At the DFT (r2SCAN) level, elemental silicon-I(111) (18.8 Å film with H-terminated surfaces) shows a CBM depth below vacuum of 3.83 eV.
At the PBEsol0 level, a C dopant on a N site (CN) (next to 2 Al) in monoclinic YScAl₄N₆ in Cm, #8 (doped with 16.7% carbon) shows a computed energy of the lowest unoccupied state relative to the highest occupied state of 1.521 eV, a net spin magnetic moment per cell of 1 μ_B and a highest spin moment of any atom of 0.350 μ_B.
According to DFT (r2SCAN), orthorhombic Sr₂Sb₂BiP in Imma, #74 has a computed VBM–CBM gap of 0.00 eV.
At the DFT (PBEsol) level, hexagonal NaCdP in P6₃mc, #186 shows a computed energy of the lowest unoccupied state relative to the highest occupied state of 0.137 eV.
According to DFT (r2SCAN), rutile tin(IV) oxide(100) in P4₂/mnm, #136 (film thickness 12.1 Å) has an average nearest-neighbor distance of 2.039 Å, a separation of the film's two opposite outermost atomic planes of 11.67 Å and a minimum interatomic distance of 2.004 Å.
According to PET-OMat-S (machine-learned potential), a Hf dopant on an Y site (HfY) in trigonal Ce₂YO₃ in P3̄m1, #164 (site fraction 1/4) has a ΔE_sub of 1.29 eV.
According to DFT (PBEsol), monoclinic BaNCSCl(010) in P2₁/m, #11 (film thickness 9.2 Å) has an E_vac − E_VBM of 5.71 eV.
According to PBE0@PBE, CdZnSSe in R3m has a computed maximum bandgap in the neighbourhood of the Fermi energy of 2.967 eV and a computed energy of the lowest unoccupied state relative to the highest occupied state of 2.967 eV. When Cd0.5Zn0.5S0.5Se0.5 (wurtzite, P63mc) is measured, the band gap is 2.45 eV (film, 300 K, optical transmission).